{"formula": "Br12Mn5Na", "sg": "#12", "xc": "r2SCAN+U+rVV10", "average volume per atom [Å³ per atom]": 27.1}
{"formula": "InO3Si", "sg": "#162", "xc": "r2SCAN", "mass density [g cm⁻³]": 4.75, "formation energy ΔEcp relative to the most competing phases [meV per atom]": 74, "cohesive energy of the solid [eV per atom]": 5.49}
{"formula": "Co4Fe3Ge", "sg": "#123", "xc": "OFR2", "average volume per atom [Å³ per atom]": 11.3}
{"formula": "Mg2Te3O8", "sg": "C2/c", "xc": "r2SCAN", "largest eigenvalue of κ_lat (r2SCAN, phonon BTE, T = 300 K) [W/mK]": 3.95}
{"formula": "La2Mn2O7Rb", "sg": "#139", "xc": "phonons alone in PBEsol, with the spins held in order, at 300 K", "intrinsic (phonon-limited) resistivity ρ at 300 K [μΩ cm]": 222.61, "mean free path of conduction electrons at 300 K limited by lattice vibrations alone [nm]": 2.6}
{"formula": "Heusler AlCu2Hf", "sg": "#225", "xc": "r2SCAN, for the best-conducting or the mean polarisation", "remark": "above a zero of ε1 at 1.14 eV that is too damped to count", "lowest plasmon energy ħω_p (highest-conductivity or averaged polarization) [eV]": 16.32}
{"formula": "Rb3BP2", "sg": "C2/c", "xc": "r2SCAN", "formation enthalpy [eV per atom]": -0.54}
{"formula": "Ca3MnNiO6", "sg": "#167", "xc": "r2SCAN", "calculated direct gap Eg^dir [eV]": 2.30}
{"formula": "O6Sc3V", "sg": "#148", "xc": "r2SCAN+U", "remark": "the magnetic order is undecided", "maximum on-site magnetic moment [Bohr magnetons]": 1.53, "saturation magnetization [T]": 0.00}
{"formula": "M'-YTaO4", "sg": "P2/c", "xc": "HSE06", "average volume per atom [Å³ per atom]": 12.3, "experimental value": "volume 12.21 Å³/atom (diffraction)"}
{"formula": "Ge4Pd3 (10-14) surface", "sg": "#166", "xc": "r2SCAN+rVV10", "specific surface energy [J/m2]": 1.10}
{"formula": "Cd3Mg2S4Te", "sg": "#119", "xc": "Boltzmann equation in r2SCAN+rVV10", "off-diagonal fraction κOD/κL at 300 K (BTE, r2SCAN) [%]": 2.62, "ratio of κL in the most conductive direction to that in the least conductive at 300 K (Boltzmann transport, r²SCAN)": 2.73, "κ_lat along the lowest-conductivity axis (T = 300 K, BTE, r²SCAN) [W/mK]": 1.84, "mean relative phonon linewidth at 300 K (BTE, r2SCAN) [%]": 2.05, "mean phonon thermal conductivity κph at 300 K calculated using r2SCAN with van der Waals corrections [W/mK]": 3.97}
{"formula": "Ge2Pd", "sg": "#58", "case": "wavelength: 380, thickness: 10", "xc": "r2SCAN+rVV10", "smallest principal plasma frequency ħω_p [eV]": 4.49, "median-to-maximum ratio of the plasma frequencies along the three principal axes": 0.74, "optical reflectance for 380 nm light [%]": 61, "localized surface plasmon resonance quality factor −ε1/ε2 at 380 nm": 0.26, "CIE 1976 lightness (L*)": 78, "a* value": -2}
{"formula": "Zr3TaC2N2", "sg": "R-3m", "xc": "linear response in r2SCAN", "e-ph coupling parameter λ from the r²SCAN meta-GGA": 0.70}
{"formula": "skutterudite Co4KSb12", "xc": "PBEsol", "average volume per atom [Å³ per atom]": 21.9}
{"formula": "GaTi3Zn2 (010) surface", "sg": "#65", "xc": "r2SCAN", "specific surface energy [J/m2]": 1.75}
{"formula": "Co2MgMn2O8", "sg": "#44", "xc": "r2SCAN", "mass density [g cm⁻³]": 4.80, "formation energy ΔEcp relative to the most competing phases [meV per atom]": 23, "cohesive energy of the solid [eV per atom]": 4.98}
{"formula": "BeNaSb", "sg": "#194", "xc": "r2SCAN+rVV10", "bulk elastic modulus [GPa]": 38}
{"formula": "CdMg2S4Zn", "sg": "#121", "xc": "r2SCAN+rVV10", "shear modulus [GPa]": 22, "elastic modulus [GPa]": 59}
{"formula": "BiLuTe3", "sg": "#160", "xc": "strained cells' levels (r2SCAN, without spin-orbit coupling)", "deformation potential constant for holes [eV]": 3.8}
{"formula": "PdZn3", "sg": "#139", "xc": "r2SCAN, for the best-conducting or the mean polarisation", "lowest plasmon energy ħω_p (highest-conductivity or averaged polarization) [eV]": 13.57}
{"formula": "MgZr6O12", "sg": "R-3", "xc": "r2SCAN+rVV10", "formation enthalpy [eV per atom]": -3.57}
{"formula": "HgMgTe2", "sg": "#122", "xc": "r2SCANh", "calculated direct gap Eg^dir [eV]": 1.70, "calculated Eg (with SOC) [eV]": 1.44, "mass density [g cm⁻³]": 5.78, "formation energy ΔEcp relative to the most competing phases [meV per atom]": 11}
{"formula": "B4ScTi", "sg": "#191", "xc": "r2SCAN", "r2SCAN plasma frequency [eV]": 5.33, "300 K resistivity of 8-nm-wide square nanowires calculated with the r²SCAN functional [μΩ cm]": 18.1, "ρph(77 K) from Ziman's formula with r2SCAN [μΩ cm]": 0.16, "Drude momentum relaxation time at T = 300 K calculated with r²SCAN [fs]": 24.2, "phonon-limited (1/ρ)(dρ/dT) at T = 300 K from r2SCAN [% per K]": 0.561, "maximum-to-minimum directional resistivity ratio from the r²SCAN functional": 1.18}
{"formula": "In2TiF6", "sg": "P-3m1", "xc": "HSE06+D3", "calculated direct gap Eg^dir [eV]": 4.72, "mass density [g cm⁻³]": 4.06, "formation energy ΔEcp relative to the most competing phases [meV per atom]": 3}
{"formula": "BeO3Zn2", "sg": "#44", "xc": "Boltzmann equation in r2SCAN+rVV10", "off-diagonal fraction κOD/κL at 300 K (BTE, r2SCAN) [%]": 0.71, "ratio of κL in the most conductive direction to that in the least conductive at 300 K (Boltzmann transport, r²SCAN)": 1.21, "κ_lat along the lowest-conductivity axis (T = 300 K, BTE, r²SCAN) [W/mK]": 22.34, "mean relative phonon linewidth at 300 K (BTE, r2SCAN) [%]": 0.94, "mean phonon thermal conductivity κph at 300 K calculated using r2SCAN with van der Waals corrections [W/mK]": 24.1}
{"formula": "Hf3Rb4S14", "sg": "#15", "xc": "HSE06, with r2SCAN's spin-orbit correction", "calculated band gap energy Eg of the photodiode material [eV]": 2.85}
{"formula": "Ag3Se4Te", "sg": "#65", "xc": "r2SCAN+rVV10, from the Fermi surface", "direction-averaged plasma frequency [eV]": 4.30}
{"formula": "Sr3MoO6", "sg": "R-3", "xc": "MPB, on r2SCAN with the gap of HSE06", "minimum center-to-center spacing of two waveguides at a wavelength of 532 nm [nm]": 875}
{"formula": "wurtzite CdO", "xc": "HSE06", "BTE-calculated κ_latt in the direction of easiest heat flow at 300 K (DFT-HSE06) [W/mK]": 24.49}
{"formula": "Hf3GeO8", "sg": "I-42m", "xc": "derived from HSE06, and from the Bethe-Salpeter equation (on r2SCAN's bands, from G0W0's gap), with any spin-orbit correction", "E_opt (lowest bright exciton, with any SOC correction) [eV]": 6.49}
{"formula": "Zr4Al5", "sg": "I4/mmm", "xc": "linear response in r2SCAN", "electron-phonon coupling strength": 0.49}